DFT (r2SCAN) run on Ag3 Au2 Zn6 in C2/m finished: mean atomic volume = 16 A^3/atom
r2SCAN+D3(BJ) run on La5 N1 S4 in R-3m finished: mean atomic volume = 24 A^3/atom
DFT (PBEsol) run on Ga8 Mn1 Zn4 in Immm finished: mean atomic volume = 16 A^3/atom
hybrid DFT (HSE06) run on Cl6 K2 S1 in Fm-3m finished: mean atomic volume = 27 A^3/atom
DFT (r2SCAN) run on Ag2 Al1 Ga1 S2 Te2 in C2 finished: mean atomic volume = 26 A^3/atom
DFT (PBEsol) run on As4 Ca1 Cu4 F4 Pb3 in I4mm finished: mean atomic volume = 17 A^3/atom
hybrid DFT (HSE06) run on Ba4 Ge1 O8 Sn1 in Pm finished: mean atomic volume = 19 A^3/atom
hybrid DFT (HSE06) run on Ni4 Re1 in I4/m finished: mean atomic volume = 11 A^3/atom
MACE-MPA-0 (machine-learned potential) run on barium aluminum sulfide (BaAl₂S₄) in I422 finished: mean atomic volume = 26 A^3/atom
PET-OMAD-S (machine-learned potential) run on Li2SiSe3 in Cmc21 finished: mean atomic volume = 23 A^3/atom
DFT (PBEsol) run on Li2TlAlSe4 in C2 finished: mean atomic volume = 25 A^3/atom
MACE-MPA-0+D3(BJ) (machine-learned potential) run on Mg2CdSe3 in Cc finished: mean atomic volume = 27 A^3/atom
r2SCAN+SOC run on La1 Pt4 Si4 Th1 in Cmmm finished: mean atomic volume = 18 A^3/atom
DFT (PBEsol) run on Ca3 Zn11 in Immm finished: mean atomic volume = 18 A^3/atom
DFT (r2SCAN) run on Cd3PbSnSe2Te3 in C2 finished: mean atomic volume = 28 A^3/atom
HISS run on cubic monocalcium silicate perovskite finished: mean atomic volume = 9 A^3/atom; vs observed: CaSiO3 (P-1): volume 13.23 Å³/atom (diffraction)
DFT (r2SCAN) run on Hf1 In2 N4 Zr1 in Imma finished: mean atomic volume = 12 A^3/atom
DFT (r2SCAN) run on Zr7TiCo2Ag6 in I4mm (remark: doubtful) finished: mean atomic volume = 19 A^3/atom
DFT (PBEsol) run on Pb14 Pd3 Pt3 in R3m finished: mean atomic volume = 25 A^3/atom
rVV10 run on Hf1 Nb1 Te6 Ti1 in Cm finished: mean atomic volume = 30 A^3/atom
DFT (r2SCAN) run on Ba2 Br1 In1 O3 in P4/nmm finished: mean atomic volume = 20 A^3/atom
r2SCAN+D4 run on Ag3 As1 O3 in R3c finished: mean atomic volume = 14 A^3/atom
DFT (r2SCAN) run on Hf1 Rh2 Si2 Ti1 in Pmn2₁ finished: mean atomic volume = 15 A^3/atom
hybrid DFT (HSE06) run on RbNa2SbO4 in I-42m finished: mean atomic volume = 17 A^3/atom